[MACE-MPA-0 (machine-learned potential)] Cr2Nb3N5 (C2/m), +2.4% equibiaxial strain in (100): energy relative to the unstrained cell = 11.00 meV/atom, mean in-plane stress, positive in tension = 6.877 GPa
[GGA-PBE] CoAlY2O6 (P-6m2) (remark: not the ground state): net magnetic moment = 0.18 μB/atom
[rev-vdW-DF2] Na6Cl5Br (Cmmm), -1.5% equibiaxial strain in (010): volume = 22.7 Å³/atom
[GGA-PBE] CsW2S6 (Fd-3m): density of states within about 0.4 eV of the Fermi level = 0.480 states/eV per atom
[DFT-LDA] RuHfSr2O6 (P4/mbm), +2% biaxial strain parallel to (001), zero out-of-plane strain: calculated band gap = 0.00 eV
[GGA-PBEsol] TaLi2SbO6 (R3), [0001], [11-20] shear strain component = +3% (remark: without LO-TO splitting): highest zone-center phonon frequency = 848 cm-1
[r²SCAN] AlMo4C3 (P6_3/mmc), -3% axial strain in the [11-20] direction: volume = 11.8 Å³/atom
[SevenNet-0 (machine-learned potential)] VW2N3 (C2/m) (remark: doubtful: it relaxed to a cell whose proportions differ from the given one's by over 8%): volume = 9.9 Å³/atom
[r²SCAN] zinc orthosilicate-II, -0.75% equibiaxial strain in (001): volume = 11.3 Å³/atom; vs observed: unstrained Zn2SiO4 (R-3): volume 12.46 Å³/atom (diffraction)
[GGA-PBE] Al2YSc3N6 (Cm) (remark: doubtful: it includes the strain energy of another functional's geometry): formation energy = -1.51 eV/atom
[r²SCAN+rVV10] AlY2N3 (P-3m1), 8 GPa: mean electron effective mass = 0.28 m_e
[GGA-PBEsol] VInSrO4 (I4mm), 7.5 GPa: net magnetic moment = 0.07 μB/atom